DFT results

| Compound | Symmetry | Case | Functional | Result | experiment |
|---|---|---|---|---|---|
| YIn5O9 | Cm | - | SevenNet-0+D3(BJ) (machine-learned potential) | ΔH_f -2.0 eV/atom | - |
| α-Si3N4 | - | [0001]–[11-20] shear strain: +6.75% | r²SCAN+D3(BJ)-ATM | calculated min. direct gap 5.151 eV | unstrained Si3N4 (P31c): optical gap 5.6 eV (powder, diffuse reflectance edge) |